Formula, Symmetry, System, Functional, Remark, Result, experiment
Mg3Au, #194, "(0001)-oriented surface, t_film = 17.0 Å", PBEsol, -, ⟨dNN⟩ 2.739 Å; extent of the slab's atomic coordinates along the surface normal 15.44 Å; shortest interatomic contact 2.683 Å, -
MnRuP2, Pmn21, "(100) surface, 5.9 Å film", PBEsol, doubtful, ⟨dNN⟩ 2.227 Å; extent of the slab's atomic coordinates along the surface normal 4.549 Å; shortest interatomic contact 2.135 Å, -
NaHg, Cmcm, "(001) surface, 5.3 Å film", PBE, -, electronic density of states near the Fermi level (within about 0.2 eV) 0.384 states/eV per atom, -
HfTiO4, #18, "(010)-oriented surface, t_film = 5.1 Å", PBEsol, -, ⟨dNN⟩ 1.863 Å; extent of the slab's atomic coordinates along the surface normal 4.098 Å; shortest interatomic contact 1.797 Å, -
HgZnSeTe, #156, -, LAK, -, calculated bandgap energy 0.32 eV, -
rock-salt RbCl, Fm-3m, "(001) surface, 16.7 Å film", r2SCAN, -, electron affinity (EA) 0.84 eV, "RbCl (Fm-3m): electron affinity = 0.5 eV (film, photoelectric yield with synchrotron radiation)"
CuPt-ordered Ga2PAs, #160, "neutral P-site vacancy (VP), 28-atom supercell", MS2, -, total spin moment ms of the cell 0.976 μ_B; highest spin moment of any atom 0.067 μ_B, -
HfZrMo2Si2, #26, -, PBEsol, -, electronic density of states near the Fermi level (within about 0.4 eV) 0.457 states/eV per atom, -
NbMoN2, P-6m2, "(11-20) surface, 4.4 Å film", PBEsol, -, surface energy per unit area 2.17 J/m2, -
zinc-blende GaBi, -, "Bi-site Se (SeBi), 25% Se-doped", WC, doubtful, electronic density of states near the Fermi level (within about 0.4 eV) 0.267 states/eV per atom, -
BaTl2, #194, "(10-10)-oriented surface, t_film = 18.2 Å", PET-OMat-S (machine-learned potential), -, surface energy per unit area 0.59 J/m2, -
NbMo2CN2, #156, "(11-20)-oriented surface, t_film = 4.4 Å", PBE, -, work function 4.03 eV, -
AgSnSe2, R-3m, "Sb substituting for Sn, 1 in 7", PBEsol, -, electronic density of states near the Fermi level (within about 0.4 eV) 0.264 states/eV per atom, -
CuPt-ordered InGaP2, R3m, "(11-20) surface, 8.1 Å film", PBE0@PBE, -, calculated bandgap energy 2.72 eV, "bulk InGaP2 (CuPt-ordered, R3m): band gap = 1.8 eV (298 K, approximate, spontaneously ordered sample)"
Nb2AsP, Imm2, -, PBE, doubtful: it includes the strain energy of another functional's geometry, enthalpy of formation -0.82 eV/atom, -
Nb2W2S4Te3Se, -, free-standing 2D crystal, PBEsol, -, enthalpy of mixing from the two-dimensional end members NbWS2Se2 and NbWS2Te2 of the same structure type 2.348 meV atom⁻¹, -
Be12Ta, #12, "neutral Ta-on-Be antisite (TaBe) (14-fold site), 26-atom supercell", PBE, -, electronic density of states near the Fermi level (within about 0.4 eV) 0.192 states/eV per atom, -
ε-InSe, #187, "Se-site P (PSe) (site 2 of 2), 1 in every 16 substituted", PET-OMat-S+D3(BJ) (machine-learned potential), -, energy of substitution 1.47 eV, -
WC-type TaN, -, "(11-20)-oriented surface, t_film = 5.9 Å", WC, doubtful: it includes the strain energy of another functional's geometry, surface energy per unit area 3.47 J/m2, -
BiSbTe3, #8, "free-standing 2D crystal, 1L nanosheet", PBEsol+D3, -, VBM depth below vacuum 4.98 eV, -
HfReSi, #157, "neutral Hf-site vacancy (VHf), pure-element reservoirs, 27-atom supercell", rSCAN, doubtful: it includes the strain energy of another functional's geometry, ΔEf 5.52 eV, -
CrTaO4, Cmmm, "(100) surface, 13.0 Å film", optB88-vdW, -, highest spin moment of any atom 2.846 μ_B, -
PtPdTe2Se2, #156, "neutral Te-site vacancy (VTe) (site 4 of 4), 36-atom supercell", vdW-DF2, -, electronic density of states near the Fermi level (within about 0.4 eV) 0.361 states/eV per atom, -
L21 Co2FeSi, -, "Fe-site Ru (RuFe), 1 in every 8 substituted", MACE-MPA-0 (machine-learned potential), -, energy of substitution 1.60 eV, -
3R-NbS2, R3m, "sheet, 3 layers", PBE+D3(BJ), -, work function 6.12 eV, -
W3MoGeSi7, #8, "neutral Mo-on-W antisite (MoW) (site 1 of 3), pure-element reservoirs, 36-atom supercell", rev-vdW-DF2, doubtful: it includes the strain energy of another functional's geometry, ΔEf -0.54 eV, -
Ca4SiI2Br2, P-42m, -, HSE06, -, calculated bandgap energy 0.87 eV, -
WMoS4, Pmma, "sheet, 2 layers", PET-MAD-S 1.6+D3(BJ) (machine-learned potential), -, energy of cleavage 0.51 J/m2, -
MnP-type PtGe, -, "(001)-oriented surface, t_film = 15.2 Å", r2SCAN, -, electronic density of states near the Fermi level (within about 0.2 eV) 0.328 states/eV per atom, -
La6In2CO, #123, "O-site N (NO), 1 in every 4 substituted", r2SCAN, -, electronic density of states near the Fermi level (within about 0.4 eV) 0.541 states/eV per atom, -
Ba2LaTaO6, #148, "neutral Ba-site vacancy (VBa), 40-atom supercell", r2SCAN, -, total spin moment ms of the cell 2 μ_B; highest spin moment of any atom 0.238 μ_B, -
AlGa3Sb4, #215, -, PET-OMat-S (machine-learned potential), -, Voigt–Reuss–Hill shear modulus 30.31 GPa; VRH-averaged elastic modulus E 74.91 GPa; enthalpy of mixing ΔH_mix from the F-43m end members GaSb and AlSb 1.262 meV atom⁻¹; isotropic Poisson ratio (VRH) 0.236; Vickers hardness predicted by an empirical model 4.577 GPa; longitudinal acoustic velocity (polycrystalline average) 4.191 km s⁻¹, -